Task: estimate the DFT (PBEsol) result for Cs2ScAgBr6 (Fm-3m).
Answer: mean atomic volume 32.0 A^3/atom

Task: estimate the r2SCAN+D3(BJ) result for HgTe (No. 164).
Answer: mean atomic volume 34.3 A^3/atom
In the lab, HgTe (F-43m) shows a volume of 33.70 Å³/atom (diffraction).

Task: estimate the PET-MAD-S 1.6 (machine-learned potential) result for BaAgCuAs₂ (No. 129).
Answer: mean atomic volume 21.3 A^3/atom

Task: estimate the optB88-vdW result for ordered GeS₀.₅Te₀.₅ (No. 160) (biaxial ε_∥ = -1.5%, (0001) plane).
Answer: mean atomic volume 25.5 A^3/atom

Task: estimate the SevenNet-0 (machine-learned potential) result for ScCr₄C₄ (No. 87).
Answer: mean atomic volume 10.2 A^3/atom

Task: estimate the r2SCAN-L result for HfNb₂Mo (No. 71).
Answer: mean atomic volume 18.3 A^3/atom

Q: What does DFT (r2SCAN) give for Sr2Ta2O7 (Cmc21) (+0.75% uniaxial strain along [010])?
A: The mean atomic volume is 14.2 A^3/atom.
When unstrained Sr2Ta2O7 (Cmc21) is measured, the volume is 13.84 Å³/atom (diffraction).

Task: estimate the r2SCAN+D3(BJ) result for anti-ReO3 Cu₃N.
Answer: mean atomic volume 13.5 A^3/atom
In experiments on it, the volume is 13.87 Å³/atom (diffraction).

Q: What does DFT (PBEsol) give for NaMg3CdP3 (Pmm2)?
A: The mean atomic volume is 22.4 A^3/atom.

Task: estimate the DFT (PBEsol) result for Sr₂ZrTaO₆ (No. 225) (uniaxial strain ε = -1.5% along [110]).
Answer: mean atomic volume 13.5 A^3/atom

Q: What does DFT (r2SCAN) give for ordered Cs₀.₅Rb₀.₅NaCdO₂ (No. 5) (biaxial ε_∥ = -2.4%, (001) plane)?
A: The mean atomic volume is 18.2 A^3/atom.

Task: estimate the vdW-DF result for KH2PO3S (Cm) (+2% biaxial strain in the (001) plane).
Answer: mean atomic volume 15.5 A^3/atom
Measurements on unstrained KH2PO3S (Cm) find a volume of 14.40 Å³/atom (293 K, diffraction).